## HfPtSe2Te2 in P3m1, on the lattice of TiPtSe2Te2
rev-vdW-DF2 results
calculated band gap: 0.00 eV

## ordered Hf0.5Ti1.5Sn in P-6m2, no. 187
DFT-r2SCAN results
calculated band gap: 0.00 eV

## ilmenite NiTiO3, pressurized to 12 GPa
DFT-HSE06 results
calculated band gap: 3.96 eV

## Pb2AlTaO6 in P4/mmm
MS2 results
calculated band gap: 1.50 eV

## TlKIn2O2 in Cm, no. 8, pressurized to 2 GPa
DFT-HSE06 results
calculated band gap: 0.00 eV

## HfTaS2Se2 in C2/m, -2.25% biaxial strain in the (100) plane
r2SCAN+D3(BJ) results
calculated band gap: 0.00 eV

## δ′-NbN in P63/mmc, -1.5% uniaxial strain along [11-20]
DFT-HSE06 results
calculated band gap: 0.00 eV
experimental value: unstrained NbN (Fm-3m): band gap = 0 eV (a metal, no gap)

## HgCd2S2Se in R3m
SCAN0 results
calculated band gap: 1.70 eV